{"compound": "intermetallic NbIr4Al5 (101) surface", "space_group": "P4/mmm", "system": "8.7 Å thick film", "method": "rev-vdW-DF2", "calculated band gap Eg [eV]": 0.00}
{"compound": "A15 Zr3Au", "method": "r2SCAN", "calculated band gap Eg [eV]": 0.00, "observed": "band gap 0 eV (a metal, no gap)"}
{"compound": "zirconium aluminum arsenide (Zr4AlAs)", "space_group": "P4/mcc", "system": "(101) facet, 8.4 Å thick film", "method": "HSE06", "calculated band gap Eg [eV]": 0.00}
{"compound": "intermetallic BaSr2In3", "system": "(101) surface slab, approximately 8 Å thick, {310} in cubic notation, with thallium replacing the outermost indium", "method": "HSE06", "calculated band gap Eg [eV]": 0.00}
{"compound": "SnPt3S4Se4", "space_group": "Cm", "method": "HSE06+D3(BJ)", "calculated band gap Eg [eV]": 0.72}
{"compound": "Cu2SiTe3 (010) surface", "space_group": "Cc", "system": "12.5 Å thick film", "method": "PBEsol", "calculated band gap Eg [eV]": 0.00}
{"compound": "MgZnBi", "space_group": "C2/m", "method": "HSE06+D3(BJ)", "calculated band gap Eg [eV]": 0.00}
{"compound": "intermetallic MgNi2Al (110) surface", "space_group": "Fm-3m", "system": "10.3 Å thick film", "method": "HSE06", "calculated band gap Eg [eV]": 0.00}
{"compound": "palladium diselenide (001) surface", "space_group": "Pa-3", "system": "12.5 Å thick film", "method": "LDA", "calculated band gap Eg [eV]": 0.00, "observed": "bulk PdSe2 (layered pentagonal, Pbca): band gap 0.5 eV (optical transmission and reflection)"}
{"compound": "intermetallic TaCu5", "system": "(101) surface slab, ~10 Å slab cut parallel to {301} of the tetragonal parent structure, with Ag occupying the outermost Cu sites", "method": "r2SCAN", "calculated band gap Eg [eV]": 0.00}
{"compound": "intermetallic MgIrZn2 (100) surface", "space_group": "I4/mmm", "system": "7.6 Å thick film", "method": "LDA", "calculated band gap Eg [eV]": 0.00}
{"compound": "Sr2PbSnO6", "space_group": "P21/c", "method": "HSE06", "calculated band gap Eg [eV]": 2.38}